DFT results

According to LDA, tetragonal dinickel boride (#140) has a N(E) within ~0.2 eV of E_F of 0.607 states/eV per atom.

According to HSE06, L12 NbRu3 (#221) has a lowest zone-center optical phonon frequency (negative if imaginary) of 131.4 cm⁻¹.

At the rev-vdW-DF2 level, Pt3Te4Se2 (R3) shows a N(E) within ~0.4 eV of E_F of 0.380 states/eV per atom, an energy relative to the composition-weighted average of PtSe2 and PtTe2 in their P-3m1 forms of 11.47 meV per atom, a polycrystalline shear modulus in the Voigt-Reuss-Hill approximation of 31.22 GPa, a VRH Young's modulus of 78.35 GPa, a highest Γ-point phonon frequency of the simulation cell of 182.8 cm⁻¹ and a Poisson's ratio (Hill) of 0.255.

At the PET-OMAD-S (machine-learned potential) level, trigonal CsRbLiRhBr6 (#156) (-1.5% isotropic strain within the (11-20) plane) shows a volume of 29 Å³ per atom.

At the r2SCAN level, Sc2PtGa3 (P3m1) shows a ΔE_f of -0.9 eV per atom.

At the r2SCAN level, tetragonal Ac3O4Br (#123) shows a lowest zone-center optical phonon frequency (negative if imaginary) of 35.02 cm⁻¹, an average high-frequency dielectric constant of 3.918, a directionally averaged long-wavelength refractive index of 1.979 and an optical birefringence (extraordinary minus ordinary) of -0.102.

At the GW (G0W0 from PBEsol) level, L-Mg2NF shows a computed smallest valence-to-conduction band gap at the same k-point of 4.104 eV.

At the HSE03 level, Ru2PtAl3 (Cmmm) shows a lowest zone-center optical phonon frequency (negative if imaginary) of 112.1 cm⁻¹.

At the PBEsol level, tetragonal Zr2InGa (#123) shows a compression modulus of 110 GPa.

According to PET-OMAD-S (machine-learned potential), cubic MgPtZnIn (#216) has a lowest zone-center optical phonon frequency (negative if imaginary) of 76.80 cm⁻¹.

According to HISS, orthorhombic MgCdZn3O5 (#44) has a volume of 12 Å³ per atom.

According to PET-OMat-S (machine-learned potential), CuS (P63mc) (-1.2% biaxial strain in the (0001) plane) has a lowest zone-center optical phonon frequency (negative if imaginary) of 26.38 cm⁻¹.

According to SG4, monoclinic In2Sb (#12) has a N(E) within ~0.2 eV of E_F of 0.499 states/eV per atom.

At the PBEsol level, rhombohedral PtCoO2 (#166) (pressure: 5 GPa) shows a computed band gap E_g of 0.0 eV. Experiment gives PtCoO2 (delafossite 3R, R-3m) at ambient pressure a band gap of 0 eV (metallic, no gap).

According to HSE06, tetragonal GeSi6C7 (#119) has a computed band gap E_g of 2.2 eV.

According to TM, AlB2-type zirconium diboride has a ΔE_f of -1.1 eV per atom. When it is measured, the formation enthalpy is -323 kJ/mol (298 K).